When trirutile NiTa$_2$O$_6$ is calculated with vdW-DF2, the maximum local spin moment is 1.581 Bohr magnetons. Measurements on it find an ordered moment of 1.93 μB (for Ni, at 2 K, by neutron diffraction, on a powder).